DFT results

At the r2SCAN meta-GGA level, SnGeSSe (R3m) (remark: doubtful) shows an effective mass of electrons of 0.27 m0. According to r2SCAN meta-GGA, tetragonal MoWPt3Au3 (#107) (remark: doubtful: it includes the strain energy of another functional's geometry) has a Mo2Pt3Au3–W2Pt3Au3 mixing energy (P4mm endmembers as reference) of -1.556 meV atom⁻¹. At the r2SCAN meta-GGA level, V_Pt^{0} in orthorhombic PtSi (supercell size: 32 atoms) shows a D(E) averaged from about 0.4 eV below to about 0.4 eV above EF of 0.234 states/eV per atom. At the DFT (PBE) level, orthorhombic HFeSe2 (#58) (remark: doubtful) shows a D(E) averaged from about 0.2 eV below to about 0.2 eV above EF of 0.400 states/eV per atom and an electron spin polarization in an energy window around EF of -1.20 %. At the DFT (PBEsol) level, a free-standing 2D crystal of GaSe shows an ionization energy of 5.88 eV. At the PBE+D3(BJ) level, In_Sn in trigonal ZrSnSe4 (#164) (sublattice concentration 1/4) (remark: doubtful: the moment doesn't fit the electron count, so bands are partly filled on this k-mesh) shows a M_tot per cell of 0.681 μB and a maximum local spin moment of 0.069 μB. At the DFT-LDA level, a free-standing 2D crystal of monoclinic ZrTiTe4 (#10) (1 layer thick) (remark: doubtful: the k-mesh, or the interpolation on it, may be too coarse) shows a D(E) averaged from about 0.2 eV below to about 0.2 eV above EF of 0.345 states/eV per atom. At the r2SCAN meta-GGA level, a (1 0 0)-oriented orthorhombic Ru2CoCuAl2 surface (#65) (t_film = 8.2 Å) (remark: doubtful) shows a work function Φ of 4.60 eV. At the SCAN level, hexagonal Ti2InN (#194) shows a D(E) averaged from about 0.4 eV below to about 0.4 eV above EF of 0.500 states/eV per atom. At the DFT (PBE) level, the (010) surface of Ca2PbO4 (Pbam) (9.9 Å film) shows a mean nearest-neighbour distance of 2.224 angstrom, a film thickness (nucleus to nucleus) of 8.709 angstrom and a closest atom–atom distance of 2.142 angstrom. At the SevenNet-0 (machine-learned potential) level, the (10-10) surface of zincite (ZnO) (t_film = 11.2 Å) shows a specific surface energy of 0.83 J/m^2. According to DFT (PBEsol), the (010) surface of marcasite FeTe2 (Pnnm) (9.2 Å film) (remark: doubtful) has a specific surface energy of 1.10 J/m^2. At the rev-vdW-DF2 level, a neutral Nb vacancy in FeNbSe4 (P-6m2) (24-atom cell) shows a D(E) averaged from about 0.4 eV below to about 0.4 eV above EF of 0.564 states/eV per atom, an electron spin polarization in an energy window around EF of -11.91 %, a M_tot per cell of 5.719 μB and a maximum local spin moment of 1.666 μB. At the DFT-LDA level, V_H^{0} in rhombohedral LiH (#166) (biaxial ε∥ = -2.4% on (111), 54 atoms/cell) shows a calculated widest DOS gap near the Fermi level EF of 1.687 eV and a calculated highest occupied to lowest unoccupied eigenvalue gap of 0.308 eV. According to DFT (PBEsol), a (0 1 0)-oriented orthorhombic Cd3SSeTe surface (#44) (t_film = 8.9 Å) (remark: doubtful: it includes the strain energy of another functional's geometry) has a specific surface energy of 0.31 J/m^2. According to HSE06@PBE, fluorite CdF2 has a calculated smallest valence-to-conduction band gap at the same k-point of 5.762 eV. In the lab, it shows a smallest direct gap of 8.4 eV.